{"compound": "rock-salt silver(I) fluoride", "space_group": "Fm-3m, No. 225", "system": "(110) plane strained biaxially by +0.5%", "method": "GGA-PBEsol", "cell volume per atom [Å³/atom]": 15, "lab value": "unstrained AgF (Fm-3m): volume 14.89 Å³/atom (diffraction)"}
{"compound": "LaPt3Ga2", "space_group": "P6/mmm", "system": "+1% biaxial strain in the (0001) plane", "method": "r²SCAN", "a [Å]": 5.692, "c lattice constant [Å]": 3.965, "density [g/cm3]": 12.89, "mean NN distance [Å]": 2.693, "shortest Pt nearest-neighbour distance [Å]": 2.575, "longest Pt bond length in the first coordination shell [Å]": 2.846}